{"formula": "trigonal HgTe (mercury telluride)", "sg": "P3221", "xc": "r²SCAN", "shear modulus (VRH average) [GPa]": 9.71, "polycrystalline Young's modulus (Hill) [GPa]": 23.41, "elastic stiffness c11 [GPa]": 24.40, "elastic stiffness c12 [GPa]": 2.77, "elastic stiffness c13 [GPa]": 8.58, "elastic stiffness c33 [GPa]": 35.03, "measured": "HgTe (F-43m): shear modulus 14.7 GPa, Young's modulus 39.4 GPa (290 K, Hill average from single-crystal stiffnesses)"}
{"formula": "trigonal RuNi2Ge6", "sg": "P-3m1", "xc": "PET-OMat-S (machine-learned potential)", "shear modulus (VRH average) [GPa]": 26.48, "polycrystalline Young's modulus (Hill) [GPa]": 73.65, "elastic stiffness c11 [GPa]": 143.1, "elastic stiffness c12 [GPa]": 102.0, "elastic stiffness c13 [GPa]": 89.22, "elastic stiffness c33 [GPa]": 164.5}